Compound & Symmetry & Case & observed & Functional & Remark & Result \\
\hline
(100) TiSiO$_{4}$ surface & C2/m, #12 & 4.4 Å film & - & DFT-PBE & - & E$_{vac}$ − E$_{CBM}$ 4.4 eV \\
TaSiC2 & P3m1 & - & - & DFT-r2SCAN & doubtful: the average over energy may be far from the value at the Fermi level itself, and can even change the other way & DOS near E$_{F}$ (about ±0.4 eV) 0.216 states/eV per atom \\
ScInNb2S4Se4 & Cm & sheet, 1 layer & - & PBE+D3(BJ) & - & DOS near E$_{F}$ (about ±0.2 eV) 0.177 states/eV per atom \\
(11-20) ordered ZnS$_{0.5}$Se$_{0.5}$ surface & R3m, #160 & 7.9 Å film & - & DFT-PBE & - & surface energy 0.3 J/m² \\
ZrPtSi$_{2}$ & Pmn2$_{1}$, #31 & As dopant on a Si site (AsSi) (next to 4 Pt, 3 Si and 3 Zr), 25% As & - & DFT-r2SCAN & - & DOS near E$_{F}$ (about ±0.4 eV) 0.460 states/eV per atom \\
ordered Hf$_{0.8}$Ti$_{0.2}$N & C2/m, #12 & neutral N monovacancy (VN) (next to 6 Hf), 30-atom cell & - & SCAN & - & DOS near E$_{F}$ (about ±0.4 eV) 0.352 states/eV per atom \\
ordered Sc$_{0.75}$In$_{0.125}$Al$_{0.125}$N & Pmmm, #47 & neutral Sc monovacancy (VSc) (site 3 of 3), 32-atom cell, from the pure elements & - & SevenNet-l3i5 (machine-learned potential) & - & E$_{form}$ 6.5 eV \\
tetragonal ZrO$_{2}$ & - & neutral Li at an interstitial site ($\mathrm{Li_{i}}$), 24-atom cell & - & DFT-PBEsol & doubtful: the moment doesn't fit the electron count, so bands are partly filled on this k-mesh & total spin moment per cell 0.884 μB; largest single-site spin moment (m$_{max}$) 0.067 μB \\
GaSb & - & (110) slab, about 9 Å thick, with P for the outermost Sb & - & DFT-HSE06 & - & E$_{vac}$ − E$_{CBM}$ 4.1 eV \\
ZnSiPAs & - & (11-20) film, about 8 Å thick (on the ordered crystal's own axes), with Bi for the outermost As & - & DFT-HSE06 & - & computed E$_{g}$ 0.2 eV \\
ordered Ga$_{0.5}$Al$_{0.5}$As$_{0.5}$Sb$_{0.5}$ & Pmm2, #25 & - & - & DFT-PBEsol & - & lattice constant a 4.179 Å; b 4.179 Å; lattice parameter c 5.909 Å \\
ordered In$_{0.75}$Ga$_{0.25}$Se$_{0.75}$S$_{0.25}$ & P3m1, #156 & neutral S antisite on the Se site (SSe) (site 3 of 3), 32-atom cell, from the pure elements & - & PBE+D3(BJ) & - & E$_{form}$ -0.3 eV \\
Y$_{3}$ScCu$_{4}$ & Im-3m, #229 & - & - & PET-OMAD-S (machine-learned potential) & - & volume 19 Å³ per atom \\
MnB & - & (001) film, about 8 Å thick, with Cr for the outermost Mn & - & revPBE & - & magnetic moment per atom 0.7 μB/atom \\
perovskite BaZrS3 & Pnma & (001) surface, 13.9 Å film & - & DFT-PBEsol & - & IP 5.7 eV \\
PtTe & R-3m, #166 & free-standing 2D crystal, 3 layers & - & PBE+D3(BJ) & - & DOS near E$_{F}$ (about ±0.2 eV) 0.479 states/eV per atom \\
(101) Cu$_{2}$TlSe$_{2}$ surface & I4/mmm, #139 & 11.0 Å film & - & DFT-PBEsol & - & DOS near E$_{F}$ (about ±0.2 eV) 0.448 states/eV per atom \\
Ti3N2 & R-3c & (0001) surface, 4.8 Å film & - & WC & - & DOS near E$_{F}$ (about ±0.2 eV) 1.001 states/eV per atom \\
SnSb$_{2}$Se$_{2}$Te$_{2}$ & R3m, #160 & free-standing 2D crystal, 1 layer & - & rev-vdW-DF2 & - & nearest-neighbor distance averaged over all atoms 2.941 Å; height difference Δz between the highest and lowest atoms 11.08 Å; lattice constant a 4.190 Å \\
GaAlSb2 & R3m & (11-20) surface, 4.4 Å film & - & PBE0@PBE & - & E$_{vac}$ − E$_{CBM}$ 3.2 eV \\
rock-salt YN & Fm-3m, #225 & - & volume 14.65 Å³/atom (diffraction) & SevenNet-l3i5 (machine-learned potential) & - & volume 15 Å³ per atom \\
cubic spinel Ge$_{2}$SiN$_{4}$ & - & In dopant on a Si site (InSi), 1 in 8 & - & DFT-PBE & - & computed largest energy gap near the Fermi level 1.975 eV; computed ε(lowest unoccupied) − ε(highest occupied) 0.000 eV \\
trigonal Ti$_{2}$C & R-3m, #166 & - & - & MACE-MPA-0 (machine-learned potential) & - & volume 13 Å³ per atom \\
(001) Si surface & Ia-3, #206 & 6.7 Å film, hydrogen-capped & - & DFT-r2SCAN & - & IP 4.5 eV \\
K$_{2}$NaCl$_{3}$ & P-3m1, #164 & Ba dopant on a K site (BaK), 1 in 8 & - & DFT-r2SCAN & - & computed largest energy gap near the Fermi level 5.591 eV; computed ε(lowest unoccupied) − ε(highest occupied) 0.000 eV \\
MoRu & P-6m2, #187 & neutral Ru monovacancy (VRu), 36-atom cell, Mo-rich & - & SevenNet-l3i5 (machine-learned potential) & - & E$_{form}$ 2.1 eV \\
Si$_{15}$P & F-43m, #216 & - & - & DFT-r2SCAN & - & computed largest energy gap near the Fermi level 0.233 eV; computed ε(lowest unoccupied) − ε(highest occupied) 0.000 eV \\
Mo6IrPt & Pm-3 & Ag substituting for Pt, 1 in 4 & - & DFT-r2SCAN & doubtful: the average over energy may be far from the value at the Fermi level itself, and can even change the other way & DOS near E$_{F}$ (about ±0.4 eV) 1.013 states/eV per atom \\
Ni23B6 & Fm-3m & Pd substituting for Ni (next to 4 Ni), 1 in 23 & - & DFT-PBE & doubtful & DOS near E$_{F}$ (about ±0.4 eV) 1.044 states/eV per atom; spin polarisation in the vicinity of the Fermi level -13.10 %; total spin moment per cell 1.987 μB \\
YInAl$_{2}$O$_{6}$ & R3, #146 & - & - & DFT-PBE & - & m$_{e}$* 0.38 m_e \\
orthorhombic GeSe & - & free-standing 2D crystal, 4 layers & GeSe (Pnma): electron affinity 4.27 eV (ionisation energy less the band gap) & r2SCAN+rVV10 & - & E$_{vac}$ − E$_{CBM}$ 3.7 eV \\
CsHgF$_{3}$ & P4/mmm, #123 & neutral H at an interstitial site ($\mathrm{H_{i}}$), under +2% of biaxial strain in the (001) plane, 30-atom cell & - & DFT-PBE & - & computed largest energy gap near the Fermi level 0.668 eV; computed ε(lowest unoccupied) − ε(highest occupied) 0.668 eV \\